Computed values

crystal	symmetry	case	theory	remark	result	expt.
CoCu4Ag4	I4/mmm	-	r2SCAN+rVV10	not the ground state	magnetization M 0.22 Bohr magnetons per atom	-
cubic TaC	-	-	DFT-r2SCAN	-	average volume per atom 11.1 Å³ per atom	volume 11.04 Å³/atom (diffraction)
Zn2Sn2SiO8	C2/m, No. 12	-	DFT-HSE06	-	calculated lowest direct bandgap 3.429 eV	-
PuSe2	P4/nmm, No. 129	+0.5% biaxial strain in the (001) plane	DFT-PBEsol	-	lattice constant a 4.060 angstrom; unit-cell parameter c 8.038 angstrom; density ρ 10.08 g/cc; mean nearest-neighbor separation 2.911 angstrom; shortest Se–X distance (X in the first shell) 2.871 angstrom; distance from selenium to the furthest atom in its first coordination sphere 3.008 angstrom	-
InGa2TeSe2	-	2D sheet, +1% uniaxial strain in its plane, at right angles to a shortest lattice vector	DFT-PBEsol	doubtful	ionization potential 5.16 eV	-
SnGe7SeTe7	Cm, No. 8	-	DFT-PBEsol	-	average volume per atom 26.3 Å³ per atom	-
Sc4InGaN2	P-6m2, No. 187	-	MACE-MPA-0 (machine-learned potential)	-	elastic constant C44 53.35 GPa; Hill-averaged Poisson ratio 0.234; aggregate compressional wave velocity V_P 6.008 km s⁻¹; polycrystalline transverse sound velocity 3.539 km s⁻¹; Debye characteristic temperature from elastic data 457.4 K	-
CsSbF4	C2, No. 5	-	DFT (LDA)	doubtful: it includes the strain energy of another functional's geometry	E_f -2.72 eV atom⁻¹	-
PbCd4S3Se2	I4mm, No. 107	-	PET-OMAD-S (machine-learned potential)	without LO-TO splitting	ω_max(Γ) 280 1/cm	-
tetragonal CHN	-	-	M05-2X	-	calculated bandgap energy 11.46 eV	-
InLaPd2	R-3m, No. 166	-	PET-MAD-S 1.6 (machine-learned potential)	without LO-TO splitting	ω_max(Γ) 170 1/cm	-
UPdZn4	F-43m, No. 216	-	PBEsol+SOC	-	magnetization M 0.41 Bohr magnetons per atom	-
Eu2MnH6	P-3m1, No. 164	-	PBEsol+U+SOC	-	calculated bandgap energy 0.00 eV	-
C18H12N2S2	P-1, No. 2	at 4 GPa	HSE06+D3(BJ)	-	average volume per atom 8.8 Å³ per atom	-
CeY3Rh4P4	C2	+2% biaxial strain in the (001) plane	DFT-r2SCAN	-	average volume per atom 19.0 Å³ per atom	-
WRu2Co	Pmm2, No. 25	-	SevenNet-l3i5 (machine-learned potential)	-	shear modulus (VRH average) 88.52 GPa; Young's modulus (Voigt–Reuss–Hill average) 240.8 GPa; Hill-averaged Poisson ratio 0.360; aggregate compressional wave velocity V_P 5.477 km s⁻¹; polycrystalline transverse sound velocity 2.562 km s⁻¹; Debye characteristic temperature from elastic data 358.9 K	-